{"compound": "Ge2TeI2", "space_group": "P-3m1, #164", "method": "HSE06", "calculated energy band gap [eV]": 1.6}
{"compound": "AgAlPo2", "space_group": "I-42d", "method": "HSE06", "calculated energy band gap [eV]": 0.6}
{"compound": "LiSbS2", "space_group": "Pmn21, #31", "method": "HSE06", "calculated energy band gap [eV]": 1.0}
{"compound": "TlF", "space_group": "Fm-3m, #225", "method": "DD-r²SCANH with spin-orbit coupling", "calculated energy band gap [eV]": 3.5}
{"compound": "PbBiO2Br", "space_group": "I4mm, #107", "method": "r²SCAN", "calculated energy band gap [eV]": 2.2, "observed": "PbBiO2Br (I4/mmm): band gap = 2.47 eV"}
{"compound": "CaY2PtAs3", "space_group": "P63/mmc, #194", "method": "r²SCAN", "calculated energy band gap [eV]": 0.0}
{"compound": "TlYSe2", "space_group": "R-3m, #166", "method": "HSE06", "calculated energy band gap [eV]": 1.8}
{"compound": "BaTb2ZnO5", "space_group": "Pnma, #62", "method": "HSE06", "remark": "4f levels left out", "calculated energy band gap [eV]": 4.6}
{"compound": "wurtz-kesterite Ag2ZnSiS4", "method": "HSE06", "calculated energy band gap [eV]": 3.0, "observed": "optical gap = 3.28 eV (at an unstated temperature, by diffuse reflectance spectroscopy)"}
{"compound": "BaCu4Se3", "space_group": "Cmcm, #63", "method": "HSE06", "calculated energy band gap [eV]": 1.1}
{"compound": "LaPtGe2", "space_group": "Cmcm", "method": "r²SCAN", "calculated energy band gap [eV]": 0.0}
{"compound": "FrLaO2", "space_group": "P3121, #152", "method": "HSE06", "calculated energy band gap [eV]": 3.3}
{"compound": "InAlTeO6", "space_group": "P312, #149", "method": "DD-r²SCANH with spin-orbit coupling", "calculated energy band gap [eV]": 5.4}
{"compound": "Nd3TaO7", "space_group": "C2221, #20", "method": "r²SCAN", "remark": "4f levels left out", "calculated energy band gap [eV]": 4.1}
{"compound": "BiGeSbSe4", "space_group": "R3m, #160", "method": "HSE06", "calculated energy band gap [eV]": 0.6}
{"compound": "BaSrZnWO6", "space_group": "F-43m", "method": "r²SCAN+rVV10", "calculated energy band gap [eV]": 3.3, "observed": "BaSrZnWO6 (Fm-3m): band gap = 3.5 eV (powder, 295 K, diffuse reflectance)"}